Computed values

Crystal & Space group & Case & Method & Remark & Result & observed \\
\hline
VMnN$_{2}$Br$_{2}$ & No. 187 & (0001) plane strained biaxially by +0.75% & rev-vdW-DF2 & - & magnetic moment per atom 0.89 μB/atom & - \\
ReNbS$_{2}$Se$_{2}$ & No. 187 & uniaxial strain ∥ [1$\bar{1}$00]: +1% & r2SCAN+D3(BJ) & - & avg. transverse strain ε$_{T}$ -0.308 % & - \\
ZnCuS$_{2}$ & No. 156 & - & DFT (PBE) & - & mean atomic volume 19.0 Å3/atom & - \\
Ti$_{2}$W$_{2}$Si$_{3}$Ge & No. 25 & (010) plane strained biaxially by -1% & DFT (PBEsol) & - & D(E) averaged from about 0.2 eV below to about 0.2 eV above E$_{F}$ 0.386 states/eV per atom; energy difference ΔE with respect to the unstrained lattice 2.557 meV atom⁻¹; avg. in-plane stress (+ = tension) -2.857 GPa & - \\
In & C2/m & - & DFT (r2SCAN) & - & D(E) averaged from about 0.4 eV below to about 0.4 eV above E$_{F}$ 0.475 states/eV per atom; highest Γ-point phonon frequency of the simulation cell 117.8 cm⁻¹ & - \\
Al$_{2}$ScBiO$_{6}$ & No. 121 & at a pressure of 16 GPa & DFT (PBEsol) & - & electron effective mass m* 0.29 m_e & - \\
wurtzite SiGe & P63mc & - & DFT-LDA & - & K$_{0}$ 86 GPa & - \\
Heusler Pd$_{2}$LiGe & - & - & PW91 & - & D(E) averaged from about 0.2 eV below to about 0.2 eV above E$_{F}$ 0.455 states/eV per atom; Fermi-surface average of v$_{F}$ 7.089 10⁵ m/s & - \\
Fe4PtNi5 & P2/m & -1.5% biaxial strain in the (100) plane & SevenNet-0 (machine-learned potential) & - & mean atomic volume 11.6 Å3/atom & - \\
zirconium monophosphide (ZrP) & No. 225 & - & optB88-vdW & without LO-TO splitting & top zone-centre optical mode 310 cm⁻¹ & - \\
AlB$_{7}$P$_{8}$ & No. 44 & - & GFN1-xTB (tight binding) & - & calculated band-gap energy 0.00 eV & - \\
ReMo$_{3}$S$_{5}$Se$_{3}$ & No. 156 & uniaxial strain ∥ [11$\bar{2}$0]: +1.2% & GFN1-xTB (tight binding) & doubtful: it relaxed to a cell whose proportions differ from the given one's by over 8% & mean atomic volume 18.6 Å3/atom & - \\
Sn2CO6 & C222 & - & HSE06@PBE & - & calculated band-gap energy 3.30 eV & - \\
Sn$_{2}$SrCaO$_{6}$ & No. 121 & - & DFT (PBE) & - & calculated density 5.746 g/cc; average distance from each atom to its closest neighbor 2.167 Å; cell parameter a 5.674 Å; length of lattice vector c 8.279 Å; average Ca-site bond length (12 nearest neighbors) 2.879 Å & - \\
alpha-trisilicon tetranitride & - & uniaxial strain ∥ [1$\bar{1}$00]: +1% & GFN1-xTB (tight binding) & - & electron effective mass m* 0.83 m_e & Si3N4 (amorphous): electron mass 0.5 m_e (film, approximate value) \\
β-cuprous chloride & - & (0001) plane strained biaxially by +0.5% & PW91 & - & mean atomic volume 20.5 Å3/atom & unstrained CuCl (P63mc): volume 21.25 Å³/atom (diffraction) \\
Pb$_{7}$S$_{6}$Se & No. 12 & uniaxial strain ∥ [001]: +1% & DFT (r2SCAN) & - & calculated E$_{g}$ (direct) 0.694 eV & - \\
Zn$_{4}$CdS$_{5}$ & No. 160 & uniaxial strain ∥ [0001]: -1% & DFT (PBEsol) & - & cell parameter a 3.852 Å; length of lattice vector c 47.11 Å; calculated density 4.396 g/cc; average distance from each atom to its closest neighbor 2.329 Å; shortest bond length from Zn to its first coordination sphere 2.304 Å; largest Zn–ligand distance in the first coordination shell 2.341 Å & - \\
o-hafnium dioxide & No. 29 & uniaxial strain ∥ [100]: +2.4% & PET-OMat-S (machine-learned potential) & - & lowest q = 0 optical phonon frequency ν$_{opt}$ (minus sign if imaginary) 111.5 cm⁻¹ & - \\
Hg$_{5}$Se$_{4}$Te & No. 119 & - & PET-OMat-S+D3(BJ) (machine-learned potential) & without LO-TO splitting & top zone-centre optical mode 161 cm⁻¹ & - \\
Sn$_{2}$TiSe$_{6}$ & - & sheet, ε = +3% along the shortest lattice translation, zero transverse strain & DFT (PBE) & - & IP 5.82 eV & - \\
IrAgCd4Al2 & R3m & at 20 GPa & DFT-LDA & - & D(E) averaged from about 0.2 eV below to about 0.2 eV above E$_{F}$ 0.254 states/eV per atom & - \\
Ge$_{4}$SSe$_{2}$Te & No. 8 & - & DFT (PBE) & doubtful: it includes the strain energy of another functional's geometry & total energy with respect to the Pm configuration with 22% unlike-atom pairs 0.427 meV atom⁻¹ & - \\
palladium(IV) oxide (PdO$_{2}$) & No. 141 & - & MACE-MPA-0 (machine-learned potential) & - & mean atomic volume 13.0 Å3/atom & - \\